Simulation summary

monoclinic Ge₃Si₃N₈ (Cc, #9), (001) in-plane biaxial strain of +3%; PBE+D3(BJ) (remark: doubtful); hole eff. mass (directional harmonic avg.): 1.256 m_e
hexagonal WMoS₄ (P-6m2, #187), uniaxial [0001] strain of +1%; rev-vdW-DF2; lowest zone-center optical phonon frequency (negative if imaginary): 26.77 cm-1
monoclinic CoNiAl₂ (P2/m, #10), (010) in-plane biaxial strain of +1.5%; PBEsol; density of electronic states g(E) within roughly 0.2 eV on either side of the Fermi level: 0.716 states/eV per atom; mean carrier speed at the Fermi energy: 3.317 10⁵ m/s; spin polarisation in the vicinity of the Fermi level: -37.86 %; maximum atom-resolved spin moment: 0.723 Bohr magnetons; energy relative to the unstrained structure: 4.695 meV/atom; mean in-plane stress (negative in compression): 4.149 GPa
hexagonal BaMnO₃ (P6₃cm, #185), uniaxial [0001] strain of -0.5%; PBEsol; mean atomic volume: 14 Å^3/atom [experiment: unstrained BaMnO3 (P63cm): volume 13.46 Å³/atom (diffraction)]